[HSE06] NaIn(TeO3)2 in Pbca, no. 61, with r2SCAN cell and atomic positions: calculated band gap = 4.34 eV
[PBE+D3] wurtzite CdS in P63mc (remark: the highest of several in any direction): LO phonon at Γ = 291 cm⁻¹ [measured: zone-centre LO phonon = 306 cm⁻¹ (wurtzite)]
[AM05] YbTe in Fm-3m: isotropic shear modulus = 30.3 GPa, isotropic Young's modulus = 73.6 GPa, isotropic Poisson's ratio = 0.212, elastic constant C11 = 116 GPa, elastic constant C12 = 5.8 GPa, elastic constant C13 = 5.8 GPa
[r2SCAN+D3] half-Heusler TiPtSn in F-43m: volume = 19.5 Å³/atom [measured: volume = 19.48 Å³/atom (diffraction)]
[vdW-DF2] B2 MgAg in Pm-3m: formation energy = -0.27 eV/atom [measured: formation enthalpy = -37.6 kJ/mol (B2)]
[PBE] rhombohedral KIO3: formation energy = -0.92 eV/atom [measured: KIO3 (P1): formation enthalpy = -508 kJ/mol (298 K)]
[MS2] perovskite KCoF3 in Pm-3m (remark: the highest polar mode's): TO phonon at Γ = 430 cm⁻¹
[MACE-MPA-0 (a learned potential that was trained on PBE), at its own relaxed structure and not DFT's] PtS in P42/mmc, no. 131: volume = 19.1 Å³/atom [measured: volume = 18.36 Å³/atom (diffraction)]
[r2SCANh] Rb2CuCl4 in Cmce: calculated band gap = 2.06 eV
[MS2] CsInTe2 in C2/c: formation energy = -0.77 eV/atom
[PBEsol] BaNd2ZnO5 in I4/mcm, no. 140: lattice constant a = 6.718 Å, lattice constant c = 11.497 Å [measured: a = 6.747, c = 11.537 Å]
[revPBE] high-temperature Ru2Ge3: formation energy = -0.32 eV/atom